DFT results

Q: What does PET-MAD-S 1.6 (machine-learned potential) give for an I dopant on a S site (IS) (site 3 of 5) in Hf3S5Te (P3m1, No. 156) (substitution level 1/20) (remark: doubtful: it includes the strain energy of another functional's geometry)?
A: The ΔE_sub is 0.95 eV.

Experimentally, GeS0.5Se0.5 (alloy, Pnma) has a smallest direct gap of 1.38 eV (polarised absorption and photoreflectance).
Task: estimate the HSE12 result for ordered GeS0.5Se0.5 (P21/c, No. 14).
Answer: calculated minimum direct band gap 1.797 eV